r2SCAN meta-GGA predicts that LuFe2Co (#166) has a net spin moment of 1.5 Bohr magnetons per atom.

r2SCAN meta-GGA gives KMgAl2P3 (#131) a ρ of 2.13 g cm⁻³ and a cohesion energy of 3.52 eV atom⁻¹.

DFT (PBE) predicts that LiTaIrGa (F-43m) has a ρ of 12.80 g cm⁻³, an energy relative to the most stable decomposition products of -99 meV per atom and a cohesion energy of 5.50 eV atom⁻¹.

r2SCAN meta-GGA gives LiReNF5 (#2) a ρ of 4.48 g cm⁻³ and a cohesion energy of 4.55 eV atom⁻¹.

DFT (PBE) gives Mn3V2S8 (#164) an E_form of -0.7 eV atom⁻¹.

DFT (PBE) predicts that Cu4FeS5 (#3) has an E_form of -0.3 eV atom⁻¹.

r2SCAN meta-GGA gives kappa-phase Hf9Mo4B an E_form of -0.2 eV atom⁻¹.

DFT (PBE) gives LuSF (Cmcm) a net spin moment of 0.0 Bohr magnetons per atom.

r2SCAN+U gives CsV(SO4)2 (#147) a volume of 15 Å³ per atom.

r2SCAN meta-GGA predicts that Na3Sr3FeAs4 (#186) has a net spin moment of 0.0 Bohr magnetons per atom.

r2SCAN meta-GGA predicts that Pt4Cu3Al (#229) has a calculated energy gap of 0.0 eV.

HSE06 hybrid DFT gives LuOCl (#129) a calculated direct band gap of 6.15 eV, a ρ of 6.68 g cm⁻³ and an energy relative to the most stable decomposition products of 73 meV per atom.

r2SCAN+U predicts that Mn2F5 (P21) (remark: the magnetic order is undecided) has a net spin moment of 1.3 Bohr magnetons per atom.

r2SCAN meta-GGA gives LaHSe (P-6m2) a net spin moment of 0.0 Bohr magnetons per atom.

r2SCAN meta-GGA gives TiCrAs (#129) a volume of 15 Å³ per atom.

r2SCAN meta-GGA gives FrCuF3 (#20) a ρ of 6.36 g cm⁻³ and an energy relative to the most stable decomposition products of -1 meV per atom.

HSEsol gives Cs2Ag2BrCl5 (I4mm) a volume of 29 Å³ per atom.

r2SCAN meta-GGA gives Cs2CdPdCl6 (#225) an energy relative to the most stable decomposition products of 32 meV per atom.

DFT (PBE) predicts that CrO2Cl2 (#43) has a calculated direct band gap of 2.40 eV.

r2SCAN meta-GGA predicts that Cs2PdBiP (#40) has a volume of 37 Å³ per atom.

r2SCAN+rVV10 predicts that CaNi(CN)2 (P21/m) has a volume of 15 Å³ per atom.

r2SCAN+rVV10 predicts that antiperovskite Ni3InN has a volume of 11 Å³ per atom.

r2SCAN+rVV10 predicts that CoSbS (#29) has a volume of 16 Å³ per atom. Measurements on CoSbS (Pmn21) find a volume of 17.15 Å³/atom (diffraction).

r2SCAN+U+rVV10 predicts that Cs2MnCl4F2 (#139) has a net spin moment of 0.0 Bohr magnetons per atom.